Computed values

We ran EDIP (force field) on SiC (P3m1) (at 4.5 GPa) and found that its atomic volume is 10.2 Å³/atom. When SiC (R3m) at ambient pressure is measured, the volume is 10.36 Å³/atom (diffraction).
When SnSSe (C2/m) (-2% uniaxial strain parallel to [010]) is calculated with LDA, the total energy per atom referenced to zero strain is 3.223 meV per atom and the uniaxial stress σ (positive in tension) is -2.216 GPa.
When W4FeNiB4 (C2/m) (+3% biaxial strain in (100), no Poisson relaxation) is calculated with MACE-MPA-0 (machine-learned potential), the total energy per atom referenced to zero strain is 44.85 meV per atom and the half-trace of the in-plane stress tensor (compression negative) is 21.01 GPa.
When 10H-ZnS (P63mc) (+1.6% biaxial strain in the (0001) plane) is calculated with LDA, the hole conductivity effective mass (directional harmonic mean) is 0.365 mₑ. Experiment gives unstrained ZnS (phase not stated) a hole mass of 0.59 m_e.
When Bi2Sb4Se2Te7 (Cm) (biaxially strained by -1.5% in the (100) plane) is calculated with PET-MAD-S 1.6+D3(BJ) (machine-learned potential), the total energy per atom referenced to zero strain is 2.786 meV per atom and the half-trace of the in-plane stress tensor (compression negative) is -0.957 GPa.
We ran revTPSS on beta-Mg3As2 (P-3m1) (biaxially strained by +2% in the (10-10) plane) and found that its hole conductivity effective mass (directional harmonic mean) is 0.192 mₑ, its total energy per atom referenced to zero strain is 4.404 meV per atom and its half-trace of the in-plane stress tensor (compression negative) is 1.623 GPa.
We ran GGA-PBE on Pd3AgCoIn (P3m1) and found that its electronic DOS in a window of about ±0.2 eV centered on the Fermi energy is 1.016 states/eV per atom, its electron spin polarization in an energy window around E_F is -62.03 % and its maximum atom-resolved spin moment is 2.123 μB.
When PbGe3 (C2/m) is calculated with LDA, the E_f is 0.19 eV/atom.
When LaYAl2O6 (R32) (-3% biaxial strain in the (10-10) plane) is calculated with MACE-MPA-0 (machine-learned potential), the half-trace of the in-plane stress tensor (compression negative) is -13.09 GPa.
When double perovskite Ba2FeMoO6 (Fm-3m) is calculated with GGA-PBE, the atomic volume is 13.4 Å³/atom. Measurements on it find a volume of 13.13 Å³/atom (diffraction).
When GeSi5N8 (I-4) is calculated with LDA, the minimum optical phonon frequency ω_min at the Γ point (imaginary modes negative) is 222.4 cm⁻¹.
When CeB3C3 (R3m) (biaxially strained by +3% in the (0001) plane) is calculated with r²SCAN, the maximum atom-resolved spin moment is 0.650 μB.
When HfZrO4 (Pc) (+2.25% uniaxial strain parallel to [001]) is calculated with optB88-vdW, the CBM effective mass is 1.74 mₑ.
When B8 BaO (biaxially strained by -0.5% in the (0001) plane) is calculated with GGA-PBE (remark: doubtful), the static ε_r is 29.6. Experimentally, unstrained BaO (rocksalt, Fm-3m) has a static permittivity of 34.
When EuAl2Si2 (P-3m1) is calculated with r²SCAN (remark: doubtful), the electronic DOS in a window of about ±0.2 eV centered on the Fermi energy is 0.529 states/eV per atom and the electron spin polarization in an energy window around E_F is 77.93 %.
We ran GGA-PBEsol on GeSi6C (Cm) and found that its E_f is 0.14 eV/atom.